Computed values

ZnZr2NiIn [Cmmm] was studied in PET-OMat-S (machine-learned potential) (remark: without LO-TO splitting), where its highest zone-center phonon frequency equals 246 cm-1.
WMoN2 [No. 164] was studied in PET-OMat-S (machine-learned potential), where its shear modulus (Hill average) equals 204.7 GPa, its Young's modulus (Hill average) equals 517.6 GPa, its highest zone-centre vibration of the computed cell equals 627.4 cm⁻¹ and its energy relative to the P3m1 order with 12% unlike pairs equals 1.133 meV/atom.
Within rev-vdW-DF2, MoSeTe [No. 12] is found to have a lattice constant a of 27.87 Å, a lattice constant b of 3.420 Å, a lattice constant c of 5.907 Å, a density of 7.267 g/cm³, a mean distance to the nearest neighbour of 2.602 Å and a β of the conventional cell of 100.9 °.
CuAu-ordered Ga2SbAs was studied in r2SCAN0, where its calculated smallest direct gap equals 1.246 eV. Measurements on GaAs0.5Sb0.5 (alloy, F-43m) find a band gap of 0.81 eV.
TiMoSe2S2 [No. 187] ((0001) in-plane biaxial strain of -2%) was studied in DFT (r2SCAN), where its density of states within about 0.2 eV of the Fermi level equals 0.174 states/eV per atom.
Within revPBE+D3(BJ), HgZnSTe [No. 160] (remark: without LO-TO splitting) is found to have a highest zone-center phonon frequency of 297 cm-1.
NaInS2 [No. 33] was studied in DFT-PBEsol, where its volume equals 27 Å³/atom. In experiments on NaInS2 (R-3m), the volume is 20.76 Å³/atom (diffraction).
Within DFT (LDA), In2AlSbAs2 [No. 119] ((001) in-plane biaxial strain of -3%) (remark: without LO-TO splitting) is found to have a highest zone-center phonon frequency of 353 cm-1.
Within BLYP, HgMn [No. 123] (same cell size and shape as PtMn) is found to have a net magnetic moment of 0.0 μB/atom.
Within DFT-PBEsol, Li2Mn2PAs [No. 99] is found to have a volume of 15 Å³/atom.
ZrMoMn2Ru4 [No. 166] ((0001) in-plane biaxial strain of -0.75%) was studied in PET-OMat-S (machine-learned potential), where its energy relative to the unstrained cell equals 1.968 meV/atom and its mean in-plane stress, positive in tension equals -2.815 GPa.
Within mBJ, Al3GaS6 [R3] is found to have a calculated band gap of 2.8 eV.